Task: estimate the PET-OMat-S (machine-learned potential) result for Sn5C3 in P-43m (remark: without LO-TO splitting).
Answer: highest Γ-point phonon frequency 459 cm-1

Q: What does PET-OMat-S (machine-learned potential) give for MnAg3 in Pmm2 (remark: without LO-TO splitting)?
A: The highest Γ-point phonon frequency is 174 cm-1.

Task: estimate the MACE-MPA-0 (machine-learned potential) result for Zr2Sn3O10 in Cmmm (remark: without LO-TO splitting).
Answer: highest Γ-point phonon frequency 715 cm-1

Q: What does MACE-MPA-0 (machine-learned potential) give for ordered Si0.5Sn0.5 in C2/c (under biaxial strain of -1% in the (001) plane) (remark: without LO-TO splitting)?
A: The highest Γ-point phonon frequency is 394 cm-1.

Q: What does EAM (force field) give for AgCuAl2 in P2/m (under biaxial strain of -2.4% in the (001) plane) (remark: doubtful: it relaxed to a cell whose proportions differ from the given one's by over 8%; without LO-TO splitting)?
A: The highest Γ-point phonon frequency is 321 cm-1.

Task: estimate the PBEsol result for lithium niobite in P63/mmc (under biaxial strain of +3% in the (0001) plane) (remark: without LO-TO splitting).
Answer: highest Γ-point phonon frequency 665 cm-1

Q: What does rigid-ion Morse (force field) give for Mg3ZnO4 in Pm-3m (remark: without LO-TO splitting)?
A: The highest Γ-point phonon frequency is 654 cm-1.

Task: estimate the MACE-MPA-0 (machine-learned potential) result for TiSi4C5 in R3m (remark: without LO-TO splitting).
Answer: highest Γ-point phonon frequency 811 cm-1

Task: estimate the MACE-MPA-0 (machine-learned potential) result for CsCl-type nickel monoaluminide (uniaxially strained by +3.6% along [001]) (remark: without LO-TO splitting).
Answer: highest Γ-point phonon frequency 274 cm-1

Task: estimate the GFN1-xTB (tight binding) result for In8N7As in R3 (remark: doubtful: it relaxed to a cell whose proportions differ from the given one's by over 8%; without LO-TO splitting).
Answer: highest Γ-point phonon frequency 427 cm-1

Q: What does PET-MAD-S 1.6+D3(BJ) (machine-learned potential) give for tetradymite-type Sb2SeTe2 (remark: without LO-TO splitting)?
A: The highest Γ-point phonon frequency is 185 cm-1.
In the lab, Sb2SeTe2 (R-3m) shows a highest zone-centre phonon of 168 cm⁻¹ (rhombohedral tetradymite-type, 300 K, polarised micro-Raman).

Q: What does SevenNet-0+D3(BJ) (machine-learned potential) give for InScO3 in C2/m (remark: without LO-TO splitting)?
A: The highest Γ-point phonon frequency is 638 cm-1.

Task: estimate the PET-OMat-S (machine-learned potential) result for GeAs2S2Te2 in Imm2 (remark: without LO-TO splitting).
Answer: highest Γ-point phonon frequency 332 cm-1

Task: estimate the GFN1-xTB (tight binding) result for ordered InP0.25As0.5Sb0.25 in Pmm2 (remark: without LO-TO splitting).
Answer: highest Γ-point phonon frequency 326 cm-1

Q: What does PET-OMAD-S (machine-learned potential) give for In3Ga2AlN6 in P3m1 (remark: without LO-TO splitting)?
A: The highest Γ-point phonon frequency is 731 cm-1.

Task: estimate the PET-OMat-S (machine-learned potential) result for GaIn2BBi4 in P3m1 (remark: without LO-TO splitting).
Answer: highest Γ-point phonon frequency 418 cm-1

Task: estimate the r2SCAN result for BaGa2H2 in P-3m1 (uniaxially strained by -3% along [0001]) (remark: without LO-TO splitting).
Answer: highest Γ-point phonon frequency 1492 cm-1

Q: What does CHGNet 0.3.0 (machine-learned potential) give for delta-AuSn in P63/mmc (remark: without LO-TO splitting)?
A: The highest Γ-point phonon frequency is 87 cm-1.

Task: estimate the PET-OMat-S (machine-learned potential) result for CoNi2Cu2 in R-3m (remark: without LO-TO splitting).
Answer: highest Γ-point phonon frequency 283 cm-1

Q: What does PET-OMat-S (machine-learned potential) give for CoPt2NiAl4 in I4mm (remark: without LO-TO splitting)?
A: The highest Γ-point phonon frequency is 341 cm-1.

Task: estimate the PBEsol result for B2 CoGa in Pm-3m (under biaxial strain of +3% in the (110) plane) (remark: without LO-TO splitting).
Answer: highest Γ-point phonon frequency 254 cm-1

Task: estimate the PBE result for a 2D sheet of ordered GeS0.5Se0.5 (biaxially strained in plane by -1%) (remark: without LO-TO splitting).
Answer: highest Γ-point phonon frequency 307 cm-1

Q: What does GFN1-xTB (tight binding) give for InGa3N3As in P3m1 (remark: without LO-TO splitting)?
A: The highest Γ-point phonon frequency is 472 cm-1.

Task: estimate the PET-OMat-S (machine-learned potential) result for Ta2W3CN4 in P3m1 (remark: without LO-TO splitting).
Answer: highest Γ-point phonon frequency 699 cm-1

Task: estimate the PBE result for ordered TiS1.75Se0.25 in R3m (remark: without LO-TO splitting).
Answer: highest Γ-point phonon frequency 370 cm-1

Q: What does PET-MAD-S 1.6 (machine-learned potential) give for TiMoC in P31m (remark: without LO-TO splitting)?
A: The highest Γ-point phonon frequency is 608 cm-1.

Q: What does PET-OMAD-S (machine-learned potential) give for Hf2GaAl in Cmmm (remark: without LO-TO splitting)?
A: The highest Γ-point phonon frequency is 315 cm-1.

Q: What does PET-OMat-S (machine-learned potential) give for YP in Fm-3m (remark: without LO-TO splitting)?
A: The highest Γ-point phonon frequency is 220 cm-1.

Task: estimate the PET-MAD-S 1.6 (machine-learned potential) result for ordered Ba0.5Sr0.5F2 in P4/mmm (remark: without LO-TO splitting).
Answer: highest Γ-point phonon frequency 339 cm-1

Task: estimate the PBE result for ordered HfSiSe0.5S0.5 in P4mm (remark: without LO-TO splitting).
Answer: highest Γ-point phonon frequency 343 cm-1

Task: estimate the PBEsol result for ThCd2 in P6/mmm (remark: without LO-TO splitting).
Answer: highest Γ-point phonon frequency 150 cm-1

Q: What does SevenNet-l3i5 (machine-learned potential) give for Nb2CN in Pmm2 (+1% biaxial strain in the (100) plane) (remark: without LO-TO splitting)?
A: The highest Γ-point phonon frequency is 587 cm-1.